Computed values

| formula | space group | method | volume [Å³ per atom] | experimental value |
|---|---|---|---|---|
| CdI2-type hafnium(IV) telluride | - | r²SCAN | 32.5 | - |
| Hf₃Rh | I4̄2m | r²SCAN | 19.9 | - |
| Ba₃Zn₂P₄ | C2/m | r2SCAN+rVV10 | 25.5 | - |
| NaSb | P2₁/c | r²SCAN | 29.8 | volume = 29.80 Å³/atom (diffraction) |
| Ca₃GeO | Pnma | r²SCAN | 20.9 | volume = 21.12 Å³/atom (diffraction) |
| BaAg₄Se₃ | Cmcm | r2SCAN+rVV10 | 23.6 | - |
| Pr₂CF₂ | P3̄m1 | rev-vdW-DF2 | 17.3 | - |
| Si₂Se | P2₁2₁2 | HSE06+D3 | 20.6 | - |
| PmSe | Fm3̄m | r2SCAN+rVV10 | 25.6 | - |
| Nd₄O₄Se₃ | Amm2 | HSE06+D3 | 19.2 | volume = 19.66 Å³/atom (293 K, diffraction) |
| Ti₄NbN₄ | C2/m | r²SCAN | 10.8 | - |
| Bi3ScS6 | Pnnm | HSE | 25.4 | - |
| Sr₅Mo₂N₇ | P1̄ | r2SCAN+rVV10 | 17.6 | volume = 17.53 Å³/atom (diffraction) |
| Ba3V2O7 | I4/mmm | HSE | 13.9 | - |
| Mg₂Ge₃O₈ | P6₃mc | HSE | 10.2 | - |
| Na2Ni3O6 | C2/m | r2SCAN+U | 10.4 | - |
| TaMoC | C2/m | r²SCAN | 13.1 | - |
| Ti₄ZnGa₅ | P4/m | r²SCAN | 15.4 | - |
| Y3Pt2Ga9 | Immm | r²SCAN | 18.3 | - |
| TiV₂C₂ | R3̄m | r²SCAN | 10.6 | - |
| Li4SrP2 | R-3m | HSE06+D3 | 16.3 | - |
| ScZr₂N₃ | P3̄m1 | r²SCAN | 11.8 | - |
| ThCr2Si2-type PrNi₂As₂ | - | r²SCAN | 16.9 | - |
| Hf₃Cu₄Si₄ | Immm | r²SCAN | 14.5 | - |